DFT results

tetragonal TcCl₂F₂ (I4̄2m, tetragonal); r2SCAN meta-GGA; energy above the convex hull of competing phases 28 meV/atom
cubic FeBiSr₂O₆ (Fm3̄m, cubic); r2SCANh; net magnetization 0.00 μB/atom
NiAs-type titanium monoselenide; GGA-PBE; net magnetization 0.00 μB/atom
CrOBr (Pmmn); r2SCAN meta-GGA; volume 18.1 A^3/atom [measured: volume 17.40 Å³/atom (diffraction)]